First-principles data

Hf2 S6 Ti1, isolated sheet, +1.5% in-plane biaxial strain by PBEsol → theoretical smallest direct gap 0.633 eV
In2AlP3 (P3m1), +0.8% uniaxial strain along [0001] by HSE06 → theoretical smallest direct gap 1.840 eV
ZrSiC2 (R3m), +1.2% biaxial strain in the (0001) plane by HSE06@PBE → theoretical smallest direct gap 1.858 eV
cubic perovskite BiAlO3, P = 2.5 GPa by PBE → theoretical smallest direct gap 1.984 eV
B4N3P (Amm2) by rVV10 → theoretical smallest direct gap 1.160 eV
monoclinic Al1 Ga2 In3 P6 (No. 8), +2.25% (001) biaxial strain, out-of-plane dimension fixed by LDA → theoretical smallest direct gap 0.774 eV
MgZnSe2 (P-4m2) by HSE06@PBE → theoretical smallest direct gap 2.652 eV
rhombohedral K1 Li1 Nb2 O6 (No. 155), P = 8 GPa by r²SCAN → theoretical smallest direct gap 2.565 eV
orthorhombic ordered TlCl0.25Br0.75 (No. 65) by HSE06@PBE → theoretical smallest direct gap 2.640 eV
monoclinic ordered Hf0.5Zr0.5Se2 (No. 11) by mBJ → theoretical smallest direct gap 1.219 eV
As, sheet by PBEsol → theoretical smallest direct gap 2.068 eV
orthorhombic zinc metagermanate (ZnGeO3) (No. 72) by PBE → theoretical smallest direct gap 2.321 eV
zinc-blende magnesium sulfide by HSE06 → theoretical smallest direct gap 4.565 eV
GaAlSb2 (P-4m2), on the lattice of GaAlBi2 by rSCAN (remark: doubtful: the gap is so narrow that the bands may be crossed or inverted) → theoretical smallest direct gap 0.053 eV
rhombohedral Ga1 O6 Sc3 (No. 146), +1% equibiaxial strain in (0001) by GW (G0W0 from PBE) → theoretical smallest direct gap 6.290 eV
trigonal ordered ZnS0.75Te0.25 (No. 156) by GW (G0W0 from PBE) → theoretical smallest direct gap 1.154 eV
gallium phosphide (GaP), isolated sheet by HSE06@PBE → theoretical smallest direct gap 2.967 eV
rock-salt InN (Fm-3m), on the lattice of HfN by r²SCAN → theoretical smallest direct gap 2.459 eV [experimental value: unstrained InN (P63mc): band gap = 0.68 eV (300 K, direct)]
cubic cesium antimonide, uniaxial [110] strain of -1% by r²SCAN → theoretical smallest direct gap 1.492 eV [experimental value: unstrained Cs3Sb (alloy, Fd-3m): band gap = 1.6 eV (300 K)]
Mg2H2SiO5 (Imm2) by PBE0@PBE → theoretical smallest direct gap 7.229 eV
trigonal Ga1 Sb4 Y3 (No. 156), P = 8 GPa by PBE0@PBE (remark: doubtful: the step to a band edge, which was taken from another method's bands, may not hold here) → theoretical smallest direct gap 1.176 eV
anti-CdCl2-type caesium oxide, +2% equibiaxial strain in (0001) by LDA → theoretical smallest direct gap 1.367 eV [experimental value: unstrained Cs2O (R-3m): smallest direct gap = 2.2 eV (powder, 4.2 K, optical absorption)]
Ge1 S1 Se1, isolated sheet by PBEsol (remark: doubtful: the gap is so narrow that the bands may be crossed or inverted) → theoretical smallest direct gap 0.684 eV
CdI2-type MgI2 (P-3m1) by LDA → theoretical smallest direct gap 3.483 eV
cubic perovskite cesium calcium bromide, P = 1.5 GPa by HSE06 → theoretical smallest direct gap 5.917 eV
theta-aluminum oxide, +1.6% (001) biaxial strain, out-of-plane dimension fixed by LDA → theoretical smallest direct gap 4.519 eV [experimental value: unstrained Al2O3 (R-3c): band gap = 8.8 eV]
trigonal Te (P3121), +1.5% uniaxial strain along [11-20] by r2SCAN+D3(BJ) → theoretical smallest direct gap 0.368 eV [experimental value: unstrained Te (P3121): band gap = 0.33 eV (298 K)]
YLuCl6, sheet by r²SCAN → theoretical smallest direct gap 5.688 eV
orthorhombic ordered AlSb0.75As0.25 (No. 38) by LDA → theoretical smallest direct gap 0.303 eV
tetragonal yttrium niobate (YNbO4) (No. 115), constrained to the ScNbO4 lattice by GW (G0W0 from PBEsol) → theoretical smallest direct gap 3.431 eV [experimental value: unstrained YNbO4 (C2/c): optical gap = 4.4 eV (luminescence excitation spectrum)]
CaPbZr2O6 (Pmm2) by PBEsol → theoretical smallest direct gap 3.251 eV
trigonal lithium aluminum disulfide (LiAlS2) (No. 156) by r2SCAN+D3(BJ) → theoretical smallest direct gap 2.159 eV